How well do first-principles methods describe C8H18N2O4 (C2/m)?

Volume. Calculations give 8.082 Å³/atom with rVV10, 8.046 Å³/atom with r2SCAN+D3(BJ)-ATM, 8.513 Å³/atom with MACE-MPA-0+D3(BJ) (machine-learned potential), 8.667 Å³/atom with vdW-DF, 8.001 Å³/atom with SevenNet-0+D3(BJ) (machine-learned potential), 7.89 Å³/atom with r2SCAN+rVV10, 8.221 Å³/atom with HSE06+D3(BJ), 7.976 Å³/atom with r2SCAN+D3(BJ) and 8.089 Å³/atom with PET-OMat-S+D3(BJ) (machine-learned potential). In the lab it is 8.38 Å³/atom (298 K, diffraction).